Calculated properties

| crystal | symmetry | case | method | remark | result | measured |
|---|---|---|---|---|---|---|
| Cu2CoZr2F14 | C2/m | - | PBE+U | - | unit-cell parameter a 9.056 angstrom; unit cell dimension b 6.469 angstrom; lattice parameter c 9.145 angstrom; β (conventional cell) 93.10 degrees | - |
| cubic YRh$_{3}$C | Pm$\bar{3}$m | -1.5% uniaxial strain along [111] | PBEsol | - | unit-cell parameter a 4.115 angstrom; crystal density 9.763 g/cc; average nearest-neighbor distance ⟨d$_{NN}$⟩ 2.224 angstrom; shortest center-to-vertex distance in the Rh coordination polyhedron 2.058 angstrom; longest Rh bond length in the first coordination shell 2.058 angstrom; avg. transverse strain ε$_{T}$ 0.511 % | unstrained YRh3C (Pm-3m): a = 4.126 Å (powder) |
| monoclinic SnWO$_{5}$ | Pm | - | PBEsol | - | unit-cell parameter a 3.788 angstrom; unit cell dimension b 3.767 angstrom; lattice parameter c 6.723 angstrom; crystal density 6.686 g/cc; average nearest-neighbor distance ⟨d$_{NN}$⟩ 1.891 angstrom; β (conventional cell) 97.96 degrees | - |
| Sc2InGaO6 | R3 | -2.4% uniaxial strain along [11-20] | PBEsol | - | unit-cell parameter a 5.282 angstrom; lattice parameter c 14.29 angstrom; crystal density 5.442 g/cc; average nearest-neighbor distance ⟨d$_{NN}$⟩ 2.005 angstrom; shortest center-to-vertex distance in the In coordination polyhedron 2.110 angstrom; longest In bond length in the first coordination shell 2.294 angstrom | - |
| orthorhombic Sr$_{4}$CuNiO$_{6}$ | Cmcm | - | PBE+U | - | unit-cell parameter a 12.58 angstrom; unit cell dimension b 5.374 angstrom; lattice parameter c 10.73 angstrom | - |
| orthorhombic Ni$_{3}$Cu$_{3}$Sn$_{2}$ | Pmm2 | +1% biaxial strain in the (001) plane | PBE | - | unit-cell parameter a 4.351 angstrom; unit cell dimension b 5.484 angstrom; lattice parameter c 4.626 angstrom; crystal density 9.089 g/cc; average nearest-neighbor distance ⟨d$_{NN}$⟩ 2.611 angstrom; shortest center-to-vertex distance in the Cu coordination polyhedron 2.554 angstrom | - |
| rhombohedral HfZr$_{2}$TiO$_{8}$ | R3m | - | PBEsol | - | unit-cell parameter a 3.544 angstrom; lattice parameter c 34.23 angstrom; crystal density 7.180 g/cc; average nearest-neighbor distance ⟨d$_{NN}$⟩ 2.123 angstrom | - |
| PdNb$_{2}$S$_{6}$ | - | atomically thin sheet | r2SCAN | - | unit-cell parameter a 3.288 angstrom; unit cell dimension b 18.24 angstrom; average nearest-neighbor distance ⟨d$_{NN}$⟩ 2.403 angstrom; separation of the outermost nuclei along the surface normal 3.630 angstrom | - |
| monoclinic Ge$_{2}$Si | C2/m | +1% biaxial strain in the (001) plane | PBEsol | - | unit-cell parameter a 13.25 angstrom; unit cell dimension b 4.006 angstrom; lattice parameter c 5.562 angstrom; crystal density 4.316 g/cc; average nearest-neighbor distance ⟨d$_{NN}$⟩ 2.400 angstrom; shortest center-to-vertex distance in the Si coordination polyhedron 2.364 angstrom | - |
| tetragonal Ba$_{2}$BiNbO$_{6}$ | P4/mmm | at 5 GPa | r2SCAN | - | unit-cell parameter a 4.244 angstrom; lattice parameter c 8.467 angstrom; crystal density 7.324 g/cc; average nearest-neighbor distance ⟨d$_{NN}$⟩ 2.231 angstrom; shortest center-to-vertex distance in the Nb coordination polyhedron 1.911 angstrom; longest Nb bond length in the first coordination shell 2.122 angstrom | - |
| SnGeSi2O8 | I-4m2 | - | PBEsol | - | unit-cell parameter a 6.277 angstrom; lattice parameter c 6.098 angstrom; crystal density 5.191 g/cc; average nearest-neighbor distance ⟨d$_{NN}$⟩ 1.697 angstrom | - |
| trigonal CdHgBiCl | P3m1 | at 0.5 GPa | PBE | - | unit-cell parameter a 4.928 angstrom; lattice parameter c 7.004 angstrom; crystal density 6.285 g/cc; average nearest-neighbor distance ⟨d$_{NN}$⟩ 2.766 angstrom; average of the 4 shortest interatomic distances from the Bi site 2.850 angstrom | - |
| hexagonal Zn$_{3}$TlPAs$_{2}$ | P$\bar{6}$m2 | - | r2SCAN | - | unit-cell parameter a 3.953 angstrom; lattice parameter c 11.21 angstrom; crystal density 6.364 g/cc; average nearest-neighbor distance ⟨d$_{NN}$⟩ 2.504 angstrom; shortest center-to-vertex distance in the P coordination polyhedron 2.282 angstrom; longest P bond length in the first coordination shell 2.408 angstrom | - |
| magnetite (Fe3O4) | Fd-3m | - | PBE | not the ground state | unit-cell parameter a 8.517 angstrom; crystal density 4.978 g/cc; average nearest-neighbor distance ⟨d$_{NN}$⟩ 1.976 angstrom | a = 8.4 Å, density 5.18 g/cm³ (298 K) |
| trigonal Ga$_{3}$AlN$_{2}$As$_{2}$ | P3m1 | at 10 GPa | PBE | - | unit-cell parameter a 3.497 angstrom; lattice parameter c 11.85 angstrom; crystal density 5.478 g/cc; average nearest-neighbor distance ⟨d$_{NN}$⟩ 2.046 angstrom; shortest center-to-vertex distance in the N coordination polyhedron 1.861 angstrom; longest N bond length in the first coordination shell 2.079 angstrom | - |
| tetragonal Zn$_{2}$CdHgSe$_{4}$ | P$\bar{4}$2m | - | PBE | - | unit-cell parameter a 5.945 angstrom; lattice parameter c 6.044 angstrom; crystal density 5.905 g/cc; average nearest-neighbor distance ⟨d$_{NN}$⟩ 2.547 angstrom | - |